DFT results

hexagonal ordered InSe0.5S0.5 [No. 187], +1.5% biaxial strain in the (0001) plane
functional: PBE+D3(BJ)
computed lowest direct bandgap: 0.251 eV

cubic ordered Cd0.25Zn0.75S [No. 215]
functional: rev-vdW-DF2
bulk modulus: 67 GPa

rhombohedral ordered Sn1.5Ge1.5N4 [No. 146], -0.8% biaxial strain in the (0001) plane
functional: PBEsol
energy difference ΔE with respect to the unstrained lattice: 1.464 meV/atom
half-trace of the in-plane stress tensor (compression negative): -2.019 GPa

WVS2Te2 [P-6m2]
functional: r2SCAN+rVV10
DOS within ~0.2 eV of EF: 0.212 states/eV per atom
electron spin polarization in an energy window around EF: -73.08 %
largest on-site spin moment: 1.010 μ_B

BaSb2 [C2/m]
functional: PBE
mean carrier speed at the Fermi energy: 6.141 10⁵ m/s
total energy with respect to the P21/m structure: 61.70 meV/atom

ZrNCl, ultrathin sheet, -0.75% uniaxial strain in its plane, at right angles to a shortest lattice vector
functional: r2SCAN
nearest-neighbor distance averaged over all atoms: 2.333 Å
vertical distance between the top and bottom atoms: 6.243 Å
shortest bond length from Zr to its first coordination sphere: 2.127 Å
longest Zr–neighbour distance in the first coordination sphere: 2.173 Å
in-plane lateral strain: 0.319 %

trigonal ordered HfS1.75Se0.25 [No. 156], -0.75% biaxial strain in the (0001) plane
functional: r2SCAN+rVV10
CBM effective mass: 0.54 m_e

monoclinic Al4PN3 [No. 8]
functional: optB88-vdW
CBM effective mass: 0.25 m_e

cubic perovskite SrTiO3, +0.5% uniaxial strain along [111]
functional: SevenNet-l3i5 (machine-learned potential)
remark: without LO-TO splitting
highest optical phonon frequency at Γ: 506 cm-1
experiment: unstrained SrTiO3 (cubic perovskite, Pm-3m): highest zone-centre phonon = 544 cm⁻¹ (single crystal, 300 K, infrared ellipsometry)

GdFeO3 [Pm-3m], at 20 GPa
functional: PBEsol
cell volume per atom: 9.7 Å3/atom
experiment: GdFeO3 (Pnma) at ambient pressure: volume = 11.50 Å³/atom (diffraction)

trigonal SnSSe [No. 156], P3m1 order with 20% unlike pairs
functional: LDA
remark: doubtful: it includes the strain energy of another functional's geometry
E_f: -0.40 eV/atom

rhombohedral C2Si3 [No. 160]
functional: PET-OMat-S (machine-learned potential)
cell volume per atom: 11.8 Å3/atom

Cu2Sb-type MnAlGe
functional: SCAN
magnetic moment per atom: 0.71 μB/atom
experiment: saturation moment per atom = 0.567 μB (Cu2Sb type, spontaneous moment)

monoclinic ordered In0.25Ga0.25Al0.5P [No. 8]
functional: HSE06@PBE
computed lowest direct bandgap: 2.523 eV

cubic ordered Sn0.125Ge0.875 [No. 215]
functional: GFN1-xTB (tight binding)
cell volume per atom: 25.2 Å3/atom

tetragonal Ga4NP3 [No. 115]
functional: PET-OMAD-S (machine-learned potential)
lowest optical phonon frequency at Γ (imaginary shown as negative): 81.27 cm-1

CdBiO2Cl [P21/m], +0.5% uniaxial strain along [001]
functional: PBE+D3(BJ)
CBM effective mass: 0.67 m_e

orthorhombic Zr3MoN4 [No. 65], on the lattice of Ti3MoN4
functional: PBEsol
computed bandgap: 0.00 eV

trigonal ordered Zr0.5Ti0.5SSe [No. 156], -4.5% biaxial strain in the (0001) plane
functional: PBE+D3(BJ)-ATM
cell volume per atom: 20.0 Å3/atom

Mg3SSeTe [P3m1], at 2 GPa
functional: PBE
CBM effective mass: 0.22 m_e

cubic Al3BAs4 [No. 215]
functional: r2SCAN+D4
modulus of rigidity (Hill average): 55.34 GPa
Young's modulus (Voigt–Reuss–Hill average): 137.0 GPa
C11: 140.3 GPa
C12: 60.49 GPa
C44: 68.90 GPa

orthorhombic TaVWN3 [No. 38]
functional: r2SCAN
longest Ta–neighbour distance in the first coordination sphere: 2.193 Å

tetragonal ordered Mg0.5Hg0.5S [No. 123]
functional: r2SCAN
E_f: -0.83 eV/atom

monoclinic GeSi2N4 [No. 9], -0.5% uniaxial strain along [010]
functional: HSE06@PBE
computed lowest direct bandgap: 4.897 eV